compound	space group	system	functional	remark	result	lab value
LuAgS2	I41/amd, No. 141	+0.8% (100) biaxial strain	GGA-PBEsol	without LO-TO splitting	highest phonon wavenumber at q = 0 (without LO–TO splitting) 306 cm⁻¹	-
PbHgS2	I4/mcm	-	GGA-PBE	without LO-TO splitting	highest phonon wavenumber at q = 0 (without LO–TO splitting) 254 cm⁻¹	-
ordered Mg0.25Zn0.75S	Cm, No. 8	-	GGA-PBE	-	density 3.458 g/cc; mean nearest-neighbour distance 2.370 Å; lattice parameter a 14.41 Å; b-axis length 3.895 Å; cell length c 6.748 Å; angle between the a and c axes of the conventional cell 117.9 °	-
fcc lead	-	-	LAK	-	N(EF) 0.525 states/eV per atom; average vF 13.00 10⁵ m/s	-
AlSb	P4/mmm	-	MACE-MPA-0 (machine-learned potential)	without LO-TO splitting	highest phonon wavenumber at q = 0 (without LO–TO splitting) 141 cm⁻¹	AlSb (F-43m): highest zone-centre phonon = 319 cm⁻¹ (infrared reststrahlen reflectivity)
ordered Mg0.2Zn0.8O	R3m, No. 160	-	MACE-MPA-0 (machine-learned potential)	-	formation energy per atom -1.8 eV atom⁻¹	-
CdCoC2O6	R-3, No. 148	-	r2SCAN meta-GGA	-	highest spin moment of any atom 2.720 μB	-
ordered Si0.5Ge0.5	Imm2, No. 44	+1% (001) biaxial strain	Tersoff (force field)	without LO-TO splitting	highest phonon wavenumber at q = 0 (without LO–TO splitting) 497 cm⁻¹	Si0.5Ge0.5 (diamond-type random alloy, Fd-3m): highest zone-centre phonon = 490 cm⁻¹ (film, 300 K, Raman scattering)
tausonite (strontium titanate)	-	-	rSCAN	doubtful	directionally averaged hole effective mass (harmonic mean) 1.173 m₀	-
Y2O3	P-3m1	on the lattice of Gd2O3	GGA-PBE	-	mean nearest-neighbour distance 2.321 Å; average distance from the Y site to its 7 nearest neighbors 2.426 Å	-
Ta3VO10	Pm, No. 6	+1.5% (001) biaxial strain	r2SCAN meta-GGA	-	lattice parameter a 3.951 Å; b-axis length 3.847 Å; cell length c 12.57 Å; density 6.550 g/cc; mean nearest-neighbour distance 1.843 Å; smallest first-neighbour distance of oxygen 1.599 Å	-
Li4Ag2ZnGe	R3m	-0.75% uniaxial strain along [0001]	GGA-PBEsol	-	volume per atom 15 Å³/atom	-
CuI (copper(I) iodide)	-	2D slab, εyy = +3%, other strain components zero, y in-plane and ⊥ shortest lattice vector	RPBE	-	calculated minimum direct energy gap 2.244 eV	-
MgZnSnSiO6	R3, No. 146	-	MACE-MPA-0 (machine-learned potential)	-	C44 45.55 GPa; isotropic Poisson ratio (VRH) 0.305; speed of sound (longitudinal, polycrystalline) 6.859 km s⁻¹; polycrystalline shear wave velocity 3.629 km s⁻¹; Debye temperature ΘD from the average sound velocity 552.9 K	-
Pt2CoIrSi4	Pm, No. 6	-	GGA-PBE	-	density of electronic states g(E) within roughly 0.2 eV on either side of the Fermi level 0.194 states/eV per atom	-
InAlO3	R-3c, No. 167	-	GGA-PBEsol	-	average electron effective mass 0.28 m₀	-
MoPt	Pm-3m, No. 221	-	GGA-PBEsol	-	density 15.60 g/cc; mean nearest-neighbour distance 2.720 Å; lattice parameter a 3.140 Å; average distance from the Mo site to its 8 nearest neighbors 2.720 Å	MoPt (phase not stated): density = 15.7 g/cm³ (approximate)
SnSe2 (tin diselenide)	-	2D slab, under an in-plane biaxial strain of +3%	GGA-PBE	-	calculated bandgap energy 0.9 eV	-
NiZrP2	P4/nmm, No. 129	-	GGA-PBE	-	density of electronic states g(E) within roughly 0.2 eV on either side of the Fermi level 0.438 states/eV per atom; GH 79.53 GPa; modulus of elasticity (Hill average) 203.5 GPa; C11 257.3 GPa; C12 93.10 GPa; C13 109.5 GPa	-
YGa2N3	Cm, No. 8	-	r2SCAN meta-GGA	-	directionally averaged hole effective mass (harmonic mean) 2.453 m₀	-
Sn2Si3CGe4	R3m	-	GFN1-xTB (tight binding)	-	C44 16.30 GPa; isotropic Poisson ratio (VRH) 0.363; theoretical Vickers hardness (Hv, empirical model) 3.755 GPa; speed of sound (longitudinal, polycrystalline) 4.935 km s⁻¹; polycrystalline shear wave velocity 2.291 km s⁻¹; Debye temperature ΘD from the average sound velocity 274.7 K	-
MgZn6O7	C2/m, No. 12	-1.2% [010] uniaxial strain	GGA-PBEsol	-	lattice parameter a 13.21 Å; b-axis length 2.983 Å; cell length c 7.409 Å; density 6.492 g/cc; mean nearest-neighbour distance 2.118 Å; smallest first-neighbour distance of zinc 2.121 Å	-
Zr3VN4	Pm-3m, No. 221	+1% (001) biaxial strain	SevenNet-l3i5 (machine-learned potential)	-	E(ε) − E(0) 3.892 meV atom⁻¹; mean biaxial stress (tension positive) 5.198 GPa	-
ordered GaP0.75As0.25	Cm, No. 8	+1.5% [010] uniaxial strain	revPBE+D3(BJ)	-	average electron effective mass 0.10 m₀	-